GGA-PBEsol gives CdHgS2 [Pna21] (-1.5% biaxial strain in the (001) plane) a V/N of 25 Å³/atom.
r²SCAN predicts that Ir4CuPt3 [Fmm2] has a V/N of 14 Å³/atom.
r²SCAN+SOC gives trigonal Hf₄Sb₂AsP [P3̄m1] a V/N of 21 Å³/atom.
r²SCAN gives M-Nb₂O₅ (ε_[110] = -2%, uniaxial) a V/N of 14 Å³/atom. Experimentally, unstrained Nb2O5 (I4/mmm) has a volume of 14.29 Å³/atom (diffraction).
PET-OMat-S (machine-learned potential) gives RuCo2Ni2Si10 [R3m] (at 12 GPa) a V/N of 13 Å³/atom.
GGA-PBEsol predicts that wurtzite GeC [P63mc] (-2.25% biaxial strain in the (0001) plane) has a V/N of 11 Å³/atom.
GGA-PBEsol gives tetragonal V₂Ag₃LiK₂O₈ [P4̄] ((001) plane strained biaxially by +1%) a V/N of 14 Å³/atom.
HSE06 gives orthorhombic Pt₂Ta₂GeSi [Pmc2₁] a V/N of 15 Å³/atom.
PET-OMAD-S (machine-learned potential) predicts that triclinic HgCu₂SiS₂TeSe [P1] ((001) plane strained biaxially by -1.5%) has a V/N of 21 Å³/atom.
HSE06+D3(BJ) gives monoclinic C₆H₁₀O₆ [C2] (at p = 6 GPa) a V/N of 7 Å³/atom.
LDA gives orthorhombic InBr [Cmcm] ((010) plane strained biaxially by -3%) a V/N of 28 Å³/atom. In the lab, unstrained InBr (Cmcm) shows a volume of 32.67 Å³/atom (diffraction).
mBEEF predicts that trigonal Sn₂PbSe₃ [P3̄m1] has a V/N of 28 Å³/atom.